| crystal | symmetry | method | volume per atom [Å3/atom] | lab value |
|---|---|---|---|---|
| sodium silver fluoride NaAgF4 | I4/mcm | r2SCAN | 13 | volume 13.50 Å³/atom (diffraction) |
| pyrochlore Cd2Os2O7 | - | r2SCAN | 12 | - |
| Ru2SiO7 | C2/c | r²SCAN+rVV10 | 10 | - |
| CuIn2WO4 | P4/nmm | r2SCAN | 18 | - |